First-principles data

Compound, Symmetry, Method, Remark, Result, expt.
Ta₃WMo₂, No. 38, PET-OMAD-S (machine-learned potential), -, Voigt–Reuss–Hill shear modulus 65.81 GPa; Hill-averaged Young's modulus 179.6 GPa; VRH Poisson's ratio 0.364; polycrystalline longitudinal elastic wave velocity v_l 4.466 km/s; transverse acoustic velocity v_T in polycrystalline form 2.064 km/s; Debye temperature derived from elastic moduli 272.1 K, -
Hf₆W₆Bi₃Sb, No. 146, PET-OMAD-S (machine-learned potential), -, Voigt–Reuss–Hill shear modulus 65.52 GPa; Hill-averaged Young's modulus 173.7 GPa; ω_max(Γ) of the simulation cell 204.2 cm⁻¹; energy relative to the composition-weighted average of Hf₃W₃Sb₂ and Hf₃W₃Bi₂ in their R32 forms -0.791 meV per atom, -
Nb₂FeNiS₂, No. 6, PET-OMat-S (machine-learned potential), doubtful: it relaxed to a cell whose proportions differ from the given one's by over 8%, Voigt–Reuss–Hill shear modulus 31.50 GPa; Hill-averaged Young's modulus 87.33 GPa; VRH Poisson's ratio 0.386, -
silver (Ag), -, MACE-MPA-0 (machine-learned potential), -, Voigt–Reuss–Hill shear modulus 26.23 GPa; Hill-averaged Young's modulus 71.14 GPa; elastic constant C11 100.3 GPa; elastic constant C12 73.50 GPa; elastic constant C44 40.98 GPa; VRH Poisson's ratio 0.356, "shear modulus 29 GPa (fcc), Young's modulus 75 GPa (293 K), C11 124 GPa (single crystal, 300 K), C12 93 GPa (single crystal, 300 K), C44 46 GPa (fcc, single crystal), Poisson's ratio 0.367 (isotropic)"
SnGe5N8, I-4, MACE-MPA-0 (machine-learned potential), -, Voigt–Reuss–Hill shear modulus 78.98 GPa; Hill-averaged Young's modulus 205.4 GPa; ω_max(Γ) of the simulation cell 773.3 cm⁻¹; energy relative to the composition-weighted average of Sn₃N₄ and Ge₃N₄ in their I4̄3d forms 11.60 meV per atom; VRH Poisson's ratio 0.300; empirically estimated Vickers hardness 11.93 GPa, -
ordered Hf₀.₇₅Zr₀.₂₅SiS, No. 107, PBEsol, -, Voigt–Reuss–Hill shear modulus 94.92 GPa; Hill-averaged Young's modulus 233.6 GPa; ω_max(Γ) of the simulation cell 432.3 cm⁻¹; energy relative to the composition-weighted average of ZrSiS and HfSiS in their P4/nmm forms 0.200 meV per atom; VRH Poisson's ratio 0.231; polycrystalline longitudinal elastic wave velocity v_l 6.062 km/s, -
rock-salt TiC, Fm-3m, MACE-MPA-0 (machine-learned potential), -, Voigt–Reuss–Hill shear modulus 204.0 GPa; Hill-averaged Young's modulus 490.5 GPa; elastic constant C11 604.6 GPa; elastic constant C12 109.6 GPa; elastic constant C44 179.2 GPa; VRH Poisson's ratio 0.202, "shear modulus 193 GPa (298 K), Young's modulus 450 GPa, C11 500 GPa, C12 113 GPa, C44 178 GPa (single crystal, 298 K), Poisson's ratio 0.191 (NaCl type, 293 K)"
ordered Mg₀.₄Cd₀.₂Zn₀.₄S, No. 160, PET-OMat-S (machine-learned potential), -, Voigt–Reuss–Hill shear modulus 22.60 GPa; Hill-averaged Young's modulus 60.05 GPa; elastic constant C11 89.34 GPa; elastic constant C12 45.13 GPa; elastic constant C13 37.86 GPa; elastic constant C33 105.2 GPa, -
PdNi₂, No. 164, SevenNet-l3i5 (machine-learned potential), -, Voigt–Reuss–Hill shear modulus 64.22 GPa; Hill-averaged Young's modulus 171.5 GPa; elastic constant C11 275.7 GPa; elastic constant C12 124.5 GPa; elastic constant C13 109.8 GPa; elastic constant C33 328.7 GPa, -
ordered Mg₀.₅Zn₀.₅Sn₂O₅, No. 38, PBEsol, -, Voigt–Reuss–Hill shear modulus 56.74 GPa; Hill-averaged Young's modulus 150.7 GPa; VRH Poisson's ratio 0.328, -
GaAlNP, No. 156, PBE, doubtful, Voigt–Reuss–Hill shear modulus 54.69 GPa; Hill-averaged Young's modulus 140.7 GPa; elastic constant C11 178.6 GPa; elastic constant C12 81.33 GPa; elastic constant C13 61.51 GPa; elastic constant C33 223.4 GPa, -
Be₃Cu, No. 12, PET-OMAD-S (machine-learned potential), -, Voigt–Reuss–Hill shear modulus 77.41 GPa; Hill-averaged Young's modulus 193.4 GPa; VRH Poisson's ratio 0.249; polycrystalline longitudinal elastic wave velocity v_l 7.298 km/s; transverse acoustic velocity v_T in polycrystalline form 4.218 km/s; Debye temperature derived from elastic moduli 679.3 K, -